[BEEF-vdW] Ca-Zn compound Ca₃Zn₄ in Immm: volume = 25.5 Å³ per atom
[rVV10] AsPTe3 in C2/m: volume = 28.5 Å³ per atom
[PET-OMat-S (machine-learned potential)] PbTe in P63/mmc: volume = 36.0 Å³ per atom [measured: PbTe (Fm-3m): volume = 33.36 Å³/atom (120 K, diffraction)]
[DFT (PBEsol)] Ag-Al compound Ag₂Al in Fmmm (remark: doubtful): volume = 16.0 Å³ per atom
[r2SCAN+rVV10] Ga₅BN₆ in P6̄2m: volume = 12.4 Å³ per atom
[DFT (PBEsol)] Fe₂Sb₂SeS in P1̄: volume = 16.7 Å³ per atom
[DFT (r2SCAN)] Ag2Zn8Ga in C2/m: volume = 15.2 Å³ per atom
[DFT (r2SCAN)] Cu2NiAlTe4 in I-42m: volume = 25.6 Å³ per atom
[DFT (PBEsol)] Sr-Mg-Zn compound SrMgZn in P4/nmm: volume = 27.2 Å³ per atom
[r2SCAN+SOC] barium gold gallium germanide BaAu₂GaGe in P4/nmm: volume = 22.5 Å³ per atom
[DFT (PBEsol)] InSn3 in P-6m2: volume = 26.1 Å³ per atom
[DFT (PBEsol)] Ni3In in P63/mmc: volume = 12.5 Å³ per atom
[DFT (r2SCAN)] Cd₂Zn₃S₃Se₂ in Immm: volume = 19.0 Å³ per atom
[DFT (PBEsol)] BeZn2Se2Te in P3m1: volume = 22.2 Å³ per atom
[PET-MAD-S 1.6 (machine-learned potential)] Y2Pt4InAl in P-3m1: volume = 19.5 Å³ per atom
[DFT (r2SCAN)] Mg2Cd2ZnS3Se2 in Cm: volume = 24.3 Å³ per atom
[MEAM (force field)] Cr-Co compound CrCo₃ in Pm3̄m: volume = 11.1 Å³ per atom
[DFT (r2SCAN)] francium silver sulfide FrAgS in Cmcm: volume = 35.6 Å³ per atom
[hybrid DFT (HSE06)] Pb2SnTeSe2 in Cm: volume = 30.8 Å³ per atom
[r2SCAN+rVV10] NiCo₃Ti₂Si₃Ge in P1: volume = 12.8 Å³ per atom
[hybrid DFT (HSE06)] HgCd₄S₄Se in R3m: volume = 26.3 Å³ per atom
[EAM (force field)] W-Mo compound W₆Mo in I4/mmm: volume = 15.9 Å³ per atom
[MACE-MPA-0 (machine-learned potential)] Nb6CuAsP in P-6: volume = 16.2 Å³ per atom
[DFT (r2SCAN)] calcium tetraboride in Pnma: volume = 9.9 Å³ per atom